DFT results

Task: estimate the HSEsol result for Ga4SnS7 (space group Pc).
Answer: computed Eg^dir 3.46 eV
As measured, it has a band gap of 3.1 eV.

Task: estimate the RPBE, Reuss's bound, as under hydrostatic pressure result for FeO₃Si (space group Pbca, no. 61).
Answer: K0 79 GPa
Experiment gives it a bulk modulus of 101 GPa (ferrosilite, 298 K, adiabatic, Voigt-Reuss-Hill average).

Task: estimate the vdW-DF3-opt2 result for tetragonal FeTe (space group P4/nmm).
Answer: net spin moment 1.0 μB per atom

Q: What does GGA-PBE give for half-Heusler BiGdPd (remark: in its own antiferromagnetic order)?
A: The net spin moment is 0.0 μB per atom.

Task: estimate the MS2 result for CsErTe₃Zn (space group Cmcm, no. 63).
Answer: unit cell dimension a 4.353 Å, b-axis lattice constant 17.127 Å and unit cell dimension c 11.507 Å
Measurements on it find a = 4.36, b = 16.706, c = 11.534 Å (153 K, diffraction, on the paper's own axes).

Task: estimate the revPBE+D3 result for rhombohedral Sb (space group R-3m).
Answer: atomic volume 29 Å³/atom
Experiment gives it a volume of 30.14 Å³/atom (diffraction).

Task: estimate the revPBE result for lacunar spinel GaS₈V₄ (space group F4̄3m, no. 216).
Answer: unit cell dimension a 9.817 Å
Measurements on it find a = 9.665 Å (295 K, synchrotron powder X-ray diffraction).

Q: What does HSEsol give for Ag₂Sc (space group I4/mmm, no. 139)?
A: The atomic volume is 18 Å³/atom.

Task: estimate the rev-vdW-DF2 result for layered CoLiO₂ (space group R3̄m, no. 166).
Answer: C33 224 GPa, C44 61.4 GPa and C66 127 GPa

Task: estimate the rev-vdW-DF2 result for alpha-ClCs.
Answer: atomic volume 34 Å³/atom
In the lab, it shows a volume of 34.84 Å³/atom (diffraction).

Q: What does optB86b-vdW give for NaMnF3 (space group Pnma)?
A: The spin moment per Mn atom is 4.14 μ_B.

Task: estimate the rVV10 result for Fe2P-type Ni₂P.
Answer: unit cell dimension a 5.916 Å and unit cell dimension c 3.399 Å
Experimentally, it has a = 5.86, c = 3.37 Å (C22 type).

Q: What does HSE06 hybrid DFT give for TlCl (space group Pm-3m)?
A: The atomic volume is 29 Å³/atom.
Measurements on TlCl (Pm-3m) find a volume of 29.68 Å³/atom (diffraction).

Task: estimate the RPBE result for Au₃Tm (space group Pmmn, no. 59).
Answer: unit cell dimension a 5.056 Å, b-axis lattice constant 6.212 Å and unit cell dimension c 5.171 Å
When Au3Tm (Pmmn) is measured, a = 5.068, b = 6.03, c = 4.93 Å (diffraction, on the paper's own axes).

Task: estimate the optB88-vdW result for cubic BH₄Rb (space group F4̄3m, no. 216).
Answer: unit cell dimension a 6.883 Å

Task: estimate the revPBE result for P₂S₈Zn₃ (space group P4̄n2, no. 118).
Answer: unit cell dimension a 8.060 Å and unit cell dimension c 9.263 Å
In experiments on it, a = 7.823, c = 9.053 Å (diffraction).

Q: What does LC-ωPBE give for defect chalcopyrite CdIn₂Te₄ (on the r2SCAN+rVV10 structure)?
A: The computed Eg^dir is 5.92 eV.
Measurements on it find a smallest direct gap of 1.25 eV (293 K, unpolarized, optical absorption).

Q: What does r²SCANh give for Fe2BP3O12 (space group P63/m) (remark: in its own antiferromagnetic order)?
A: The net spin moment is 0.0 μB per atom.

Task: estimate the RPBE result for CrO₆Sc₃ (space group R3̄, no. 148).
Answer: formation energy per atom -3.0 eV/atom

Q: What does vdW-DF-cx give for BPt₂ (space group P6₃/mmc, no. 194)?
A: The atomic volume is 13 Å³/atom.

Task: estimate the r²SCAN+rVV10 result for CsCl-type BrTl (remark: of the electrons alone, at long wavelengths).
Answer: RI 2.39 and double refraction 0.000
Measurements on it find a refractive index of 2.418 (at 589 nm).

Task: estimate the r2SCAN meta-GGA result for clinopyroxene CaMgO₆Si₂ (on the r2SCAN+rVV10 structure) (remark: of the electrons alone, at long wavelengths).
Answer: RI 1.69 and double refraction 0.0372
Experiment gives it a refractive index of 1.695 (powder, white light) and a size of the birefringence of 0.03 (diopside, at 589 nm).

Task: estimate the MS2 result for Br₂Ti (space group P3̄m1, no. 164).
Answer: unit cell dimension a 3.864 Å and unit cell dimension c 6.661 Å
Experiment gives it a = 3.629, c = 6.492 Å (CdI2 type).

Task: estimate the HSEsol result for CuNb₃O₈ (space group P2₁/c, no. 14).
Answer: atomic volume 11 Å³/atom
As measured, CuNb3O8 (P21/c) has a volume of 11.67 Å³/atom (diffraction).